First-principles data

BN (P-6m2) (+1% strain applied along the [0001] axis) was studied in r2SCAN+rVV10, where its cell parameter a equals 2.500 Å, its crystal density equals 2.317 g/cm3, its average nearest-neighbor distance equals 1.444 Å, its minimum first-shell distance around B equals 1.444 Å, its longest B bond length in the first coordination shell equals 1.444 Å and its average lateral strain equals 0.001 %. Experiment gives unstrained BN (cubic (borazon), F-43m) a density of 3.45 g/cm³ (single crystal). Experiment gives unstrained BN (α-BN, graphite type, P-6m2) a = 2.504, c = 6.674 Å.

Within HSE, AcScTeO$_{6}$ (P312) is found to have a cell parameter a of 5.361 Å, a c-axis lattice parameter of 5.304 Å, a crystal density of 6.233 g/cm3, an average nearest-neighbor distance of 2.011 Å, a minimum first-shell distance around Ac of 2.543 Å and a longest Ac bond length in the first coordination shell of 2.543 Å.

Within HSE, KMg$_{4}$Sb$_{3}$ (P4/mmm) (pressurized to 2 GPa) is found to have a cell parameter a of 4.605 Å, a c-axis lattice parameter of 10.76 Å, a crystal density of 3.652 g/cm3, an average nearest-neighbor distance of 2.935 Å and an average K-site bond length (20 nearest neighbors) of 4.146 Å.

Within r²SCAN, GeSi$_{4}$C$_{4}$Sn (I-4) (-0.75% strain applied along the [001] axis) is found to have a cell parameter a of 7.444 Å, a c-axis lattice parameter of 4.720 Å, a crystal density of 4.466 g/cm3, an average nearest-neighbor distance of 1.982 Å, a minimum first-shell distance around Si of 1.916 Å and a longest Si bond length in the first coordination shell of 1.933 Å.

ZrMo2O8 (C2/c) (-1.5% uniaxial strain along [001]) was studied in r²SCAN, where its cell parameter a equals 11.47 Å, its b equals 7.928 Å, its c-axis lattice parameter equals 7.368 Å, its crystal density equals 4.785 g/cm3, its average nearest-neighbor distance equals 1.828 Å and its minimum first-shell distance around Zr equals 2.137 Å. As measured, ZrMo2O8 (C2/c) has a = 11.433, b = 7.935, c = 7.46 Å (single crystal, single-crystal diffraction, on the paper's own axes). As measured, unstrained ZrMo2O8 (monoclinic, C2/c) has a density of 4.771 g/cm³ (powder, X-ray density, X-ray diffraction).

Within r²SCAN, RbAlBiH (P3m1) is found to have a cell parameter a of 4.530 Å, a c-axis lattice parameter of 6.350 Å, a crystal density of 4.745 g/cm3, an average nearest-neighbor distance of 2.217 Å and a mean nearest-neighbour distance of Al of 1.650 Å.

ZnHgSeTe (P3m1) was studied in r²SCAN, where its cell parameter a equals 4.322 Å, its c-axis lattice parameter equals 14.31 Å, its crystal density equals 6.777 g/cm3, its average nearest-neighbor distance equals 2.592 Å, its minimum first-shell distance around Se equals 2.451 Å and its longest Se bond length in the first coordination shell equals 2.681 Å.

InGaAl2N4 (I-42m) (-1.2% biaxial strain in the (001) plane) was studied in r²SCAN, where its cell parameter a equals 4.510 Å, its c-axis lattice parameter equals 9.190 Å, its crystal density equals 5.232 g/cm3, its average nearest-neighbor distance equals 1.936 Å, its minimum first-shell distance around Al equals 1.902 Å and its longest Al bond length in the first coordination shell equals 1.902 Å.

Ba$_{2}$BiNbO$_{6}$ (C2/m) (-0.8% strain applied along the [001] axis) was studied in r²SCAN, where its cell parameter a equals 10.45 Å, its b equals 6.067 Å, its c-axis lattice parameter equals 6.062 Å, its crystal density equals 7.099 g/cm3, its average nearest-neighbor distance equals 2.169 Å and its minimum first-shell distance around Ba equals 2.688 Å.

Within r2SCAN+rVV10, MnNiPdO$_{6}$ (P312) is found to have a cell parameter a of 4.999 Å, a c-axis lattice parameter of 4.350 Å, a crystal density of 5.575 g/cm3 and an average nearest-neighbor distance of 1.893 Å.

baddeleyite TiO$_{2}$ was studied in r²SCAN, where its cell parameter a equals 4.802 Å, its b equals 4.869 Å, its c-axis lattice parameter equals 5.036 Å, its crystal density equals 4.573 g/cm3, its average nearest-neighbor distance equals 1.907 Å and its β (conventional cell) equals 99.84 degrees. As measured, it has a density of 4.72 g/cm³ (akaogiite).

Within r²SCAN, Li$_{2}$PbGeS$_{3}$Se (Cm) (-2% equibiaxial strain in (010)) is found to have a cell parameter a of 7.850 Å, a b of 9.387 Å, a c-axis lattice parameter of 6.015 Å, a crystal density of 4.578 g/cm3, an average nearest-neighbor distance of 2.374 Å and a minimum first-shell distance around Li of 2.428 Å.

Within r²SCAN, Ni$_{2}$PtAg$_{3}$Bi$_{6}$ (R-3) (-0.5% equibiaxial strain in (0001)) is found to have a cell parameter a of 7.504 Å, a c-axis lattice parameter of 17.09 Å, a crystal density of 11.29 g/cm3, an average nearest-neighbor distance of 2.766 Å, a minimum first-shell distance around Pt of 2.840 Å and a longest Pt bond length in the first coordination shell of 2.858 Å.

Within r²SCAN, Pb$_{3}$C$_{2}$Ge (Cm) is found to have a cell parameter a of 6.959 Å, a b of 12.02 Å, a c-axis lattice parameter of 3.931 Å, a crystal density of 8.795 g/cm3, an average nearest-neighbor distance of 2.382 Å and an avg. distance from Pb to its 2 NNs of 2.337 Å.

Within r²SCAN, LaYS$_{2}$ (R3m) is found to have a cell parameter a of 3.955 Å, a c-axis lattice parameter of 20.98 Å, a crystal density of 5.119 g/cm3 and an average nearest-neighbor distance of 2.796 Å.

RbAlPH (P6$_{3}$mc) (+1.5% equibiaxial strain in (0001)) was studied in HSE, where its cell parameter a equals 4.029 Å, its c-axis lattice parameter equals 12.65 Å, its crystal density equals 2.697 g/cm3, its average nearest-neighbor distance equals 2.116 Å, its minimum first-shell distance around Al equals 1.658 Å and its longest Al bond length in the first coordination shell equals 1.658 Å.